Computed values

When SrNb2O6 (space group P21/c) (at 300 K) is calculated with DFT-r2SCAN, the phonon frequency below which 50% of the heat is carried for a grain size of 100 nm is 76 1/cm and the phonon frequency below which 90% of the heat is carried for a grain size of 100 nm is 229 1/cm.
We ran DFT-r2SCAN on CaH2P4O12 (space group P21/c) and found that its Ca RMS displacement per axis at 0 K is 0.049 Å, its H RMS displacement per axis at 0 K is 0.127 Å, its P RMS displacement per axis at 0 K is 0.046 Å and its O RMS displacement per axis at 0 K is 0.065 Å.
When monoclinic KLaSiSe4 (space group No. 4) is calculated with r²SCAN+rVV10 and r²SCAN, the electron Fröhlich coupling constant is 3.04, the polaronic binding energy of a conduction electron is 64 meV, the electron-polaron mass m_pol is 2.5 m_e, the dimensionless Fröhlich hole–phonon coupling constant is 2.66, the binding energy E_pol of a hole polaron is 58 meV and the effective LO phonon energy ħω_LO is 20 meV.
When electrons in the conduction band of monoclinic Ba2ZnBiP (space group No. 11) is calculated with HSE06 + spin-orbit coupling, the thermoelectric power (TEP) at 600 K with doping of 1e+18 per cubic centimetre is -619 μV/K, the thermoelectric power (TEP) at 600 K with doping of 1e+19 per cubic centimetre is -462 μV/K, the thermoelectric power (TEP) at 600 K with doping of 1e+20 per cubic centimetre is -268 μV/K and the thermoelectric power (TEP) at 600 K with doping of 1e+21 per cubic centimetre is -94 μV/K.
When rhombohedral Cs3In2Cl9 (space group No. 167) is calculated with r²SCAN+rVV10, the vibrational Helmholtz energy A_vib at 50 K is 23 meV per atom, the vibrational Helmholtz energy A_vib at 100 K is 16 meV per atom, the vibrational Helmholtz energy A_vib at 200 K is -11 meV per atom, the vibrational Helmholtz energy A_vib at 298 K is -49 meV per atom, the vibrational Helmholtz energy A_vib at 600 K is -210 meV per atom and the vibrational Helmholtz energy A_vib at 1000 K is -484 meV per atom.
We ran DFT-r2SCAN on Mg2SnSiP4 (space group I-4) (at 600 K) and found that its phonon frequency below which 50% of the heat is carried for a grain size of 100 nm is 70 1/cm and its phonon frequency below which 90% of the heat is carried for a grain size of 100 nm is 202 1/cm.
When stannite-type Cu2ZnGeS4 is calculated with DFT-r2SCAN, the electron-phonon contribution to the band gap temperature coefficient at room temperature (fixed lattice) is -0.17 meV/K, the fixed-lattice el-ph contribution to ΔEg(ZPR) is -61 meV and the phonon-induced band gap shift at room temperature (fixed lattice, including zero-point motion) is -87 meV.
We ran r²SCAN + spin-orbit coupling on tetragonal Al2SbAs (space group No. 115) (remark: The undoped crystal's own electrons and holes change the coefficient by 10 μV/K or more up to 10¹⁸ per cm³ at 900 K, and the second set's often at heavier doping and lower temperature too. Those values hang on the gap, and on giving electrons and holes the same relaxation time. r2SCAN usually makes a gap too narrow. HSE06 gives these bands a gap of 1.14 eV) and found that its intrinsic Seebeck coefficient at 600 K is -243 μV/K and its intrinsic Seebeck coefficient at 900 K is -152 μV/K.
We ran r²SCAN + spin-orbit coupling on electrons in the conduction band of tetragonal CuAlSnSe4 (space group No. 82) (remark: The undoped crystal's own electrons and holes change the coefficient by 10 μV/K or more up to 10¹⁸ per cm³ at 900 K, and the second set's often at heavier doping and lower temperature too. Those values hang on the gap, and on giving electrons and holes the same relaxation time. r2SCAN usually makes a gap too narrow. HSE06 gives these bands a gap of 1.52 eV) and found that its thermoelectric power (TEP) at 900 K with doping of 1e+18 per cubic centimetre is -510 μV/K, its thermoelectric power (TEP) at 900 K with doping of 1e+19 per cubic centimetre is -373 μV/K, its thermoelectric power (TEP) at 900 K with doping of 1e+20 per cubic centimetre is -221 μV/K and its thermoelectric power (TEP) at 900 K with doping of 1e+21 per cubic centimetre is -106 μV/K.
We ran DFT-r2SCAN on Rb2In3 (space group I4/mmm) and found that its vibrational Helmholtz energy A_vib at 50 K is 11 meV per atom, its vibrational Helmholtz energy A_vib at 100 K is -1 meV per atom, its vibrational Helmholtz energy A_vib at 200 K is -41 meV per atom, its vibrational Helmholtz energy A_vib at 298 K is -92 meV per atom, its vibrational Helmholtz energy A_vib at 600 K is -295 meV per atom and its vibrational Helmholtz energy A_vib at 1000 K is -624 meV per atom.
When rhombohedral BiSc6O12 (space group No. 148) is calculated with DFT-r2SCAN (remark: without LO-TO splitting), the maximum zone-center phonon frequency (no LO-TO splitting) is 659 1/cm.
When electrons in the conduction band of orthorhombic Mg3ZnO4 (space group No. 65) is calculated with HSE06 + spin-orbit coupling, the maximum power factor divided by relaxation time at room temperature is 2.4 ×10¹⁰ W/(m K² s), the maximum power factor divided by relaxation time at 600 K is 6.6 ×10¹⁰ W/(m K² s) and the maximum power factor divided by relaxation time at 900 K is 12 ×10¹⁰ W/(m K² s).
When electrons in SnSO4 (space group Pnma) is calculated with r²SCAN + spin-orbit coupling, the thermoelectric power (TEP) at 900 K with doping of 1e+18 per cubic centimetre is -710 μV/K, the thermoelectric power (TEP) at 900 K with doping of 1e+19 per cubic centimetre is -512 μV/K, the thermoelectric power (TEP) at 900 K with doping of 1e+20 per cubic centimetre is -316 μV/K and the thermoelectric power (TEP) at 900 K with doping of 1e+21 per cubic centimetre is -139 μV/K.
We ran r²SCAN+rVV10 on tetragonal Ba2Ca2As2O (space group No. 139) and found that its energy above hull (E_hull) is 0.0 meV per atom, its cohesive energy is 4.55 eV atom⁻¹ and its density is 4.65 g cm⁻³.
We ran DFT-r2SCAN on trigonal Ba3Sc2WO9 (space group No. 164) (600 K) and found that its lattice thermal conductivity is 2.8 W/(m K), its isotope-pure lattice thermal conductivity (LTC) is 2.8 W/(m K), its lattice thermal conductivity of a polycrystal with 100 nm grains is 2.4 W/(m K), its lattice contribution to the thermal diffusivity is 1.0 mm²/s, its constant-volume heat capacity is 2.79 MJ/(m³ K) and its heat-capacity-weighted anharmonic phonon linewidth as a percentage of frequency is 4.7.
When electrons in the conduction band of half-Heusler CaAuBi is calculated with HSE06 + spin-orbit coupling, the thermoelectric power (TEP) at room temperature with doping of 1e+18 per cubic centimetre is -41 μV/K, the thermoelectric power (TEP) at room temperature with doping of 1e+19 per cubic centimetre is -41 μV/K, the thermoelectric power (TEP) at room temperature with doping of 1e+20 per cubic centimetre is -38 μV/K and the thermoelectric power (TEP) at room temperature with doping of 1e+21 per cubic centimetre is -17 μV/K.
When BaAu2GeSe2S2 (space group C2) is calculated with r²SCAN and r²SCAN+rVV10 (remark: signs depend on the cell's orientation), the electro-optic coefficient r41 is -1.16 pm/V and the electro-optic coefficient r22 is -0.56 pm/V.
We ran r²SCAN+rVV10 and r²SCAN on Sr3Si2As4 (space group C2/c) and found that its vibrational frequency with the highest IR intensity is 358 1/cm, its maximum IR mode intensity is 711 km/mol, its infrared intensity sum is 2690 km/mol and its ωLO,max is 476 1/cm.
We ran r²SCAN+U on triclinic CoFeF6 (space group No. 2) (remark: without LO-TO splitting) and found that its maximum zone-center phonon frequency (no LO-TO splitting) is 624 1/cm.
Experimentally, YAlO3 (P63/mmc) has a volume of 12.34 Å³/atom (diffraction). We ran DFT-r2SCAN on rhombohedral YAlO3 (space group No. 167) and found that its mean atomic volume is 10.1 Å3/atom.
We ran DFT-r2SCAN on rhombohedral Sc4RhIr2 (space group No. 166) and found that its free-carrier plasma frequency is 3.7 eV, its root-mean-square Fermi velocity is 0.41 ×10⁶ m/s, its electronic density of states N(EF) for both spin directions is 0.59 per eV per atom, its electron-phonon interaction constant λel-ph is 0.28, its transport electron-phonon coupling constant is 0.28 and its phonon energy at 50% of the integrated transport EPC strength λtr is 17 meV.
We ran HSE06 + spin-orbit coupling on electrons in CuAu-ordered CuInS2 (space group P-4m2) and found that its thermoelectric power (TEP) at 600 K with doping of 1e+18 per cubic centimetre is -344 μV/K, its thermoelectric power (TEP) at 600 K with doping of 1e+19 per cubic centimetre is -164 μV/K and its thermoelectric power (TEP) at 600 K with doping of 1e+20 per cubic centimetre is -53 μV/K.
When electrons in the conduction band of monoclinic LaY7O12 (space group No. 15) is calculated with r²SCAN + spin-orbit coupling, the thermoelectric power (TEP) at room temperature with doping of 1e+18 per cubic centimetre is -431 μV/K, the thermoelectric power (TEP) at room temperature with doping of 1e+19 per cubic centimetre is -238 μV/K, the thermoelectric power (TEP) at room temperature with doping of 1e+20 per cubic centimetre is -82 μV/K and the thermoelectric power (TEP) at room temperature with doping of 1e+21 per cubic centimetre is -29 μV/K.
We ran PBEsol + spin-orbit coupling on PaPt3 (space group P63/mmc) and found that its electron-phonon interaction constant λel-ph is 0.30, its proportion of the total e-ph coupling strength λ carried by the three lowest-lying branches is 26 %, its superconducting transition temperature is 0.00 K, its anisotropic Tc is 0.00 K, its electronic heat capacity coefficient renormalised by electron-phonon coupling is 6.1 mJ/(K² mol of formula units) and its electronic density of states N(EF) for both spin directions is 0.50 per eV per atom.
We ran DFT-r2SCAN on SrAl12O19 (space group P63/mmc) (remark: has imaginary modes; without LO-TO splitting) and found that its maximum zone-center phonon frequency (no LO-TO splitting) is 887 1/cm.
We ran DFT-r2SCAN on monoclinic SrAg2GeSe2S2 (space group No. 5) (remark: signs depend on the cell's orientation) and found that its piezoelectric matrix element d34 (strain-charge form) is -18.6 pC/N and its piezoelectric matrix element d36 (strain-charge form) is 14.5 pC/N.
When monoclinic BaAl2Si2O8 (space group No. 14) (600 K) is calculated with DFT-r2SCAN, the median mean free path of heat-carrying phonons is 17 nm, the median velocity of the phonons responsible for heat conduction is 2.8 km/s and the median lifetime of heat-carrying phonons is 5.9 ps.
When K2Li3FeO4 (space group P21/c) is calculated with r²SCAN+U, the specific isochoric heat capacity cv at T = 298 K is 0.898 kJ/(kg K).
We ran DFT-r2SCAN on rock-salt TiC (space group No. 225) (600 K) and found that its median mean free path of heat-carrying phonons is 23 nm, its median velocity of the phonons responsible for heat conduction is 5.0 km/s and its median lifetime of heat-carrying phonons is 4.4 ps.
We ran DFT-r2SCAN on monoclinic ErS2 (space group No. 14) (remark: without LO-TO splitting) and found that its maximum zone-center phonon frequency (no LO-TO splitting) is 399 1/cm.
We ran HSE06 + spin-orbit coupling on tetragonal CuAlGeSe4 (space group No. 82) and found that its Seebeck coefficient at zero doping and 900 K with 1/τ(E) ∝ DOS(E) is -756 μV/K.
When B19 WIr is calculated with DFT-r2SCAN, the average W vibrational frequency ωav is 146 1/cm and the average Ir vibrational frequency ωav is 151 1/cm.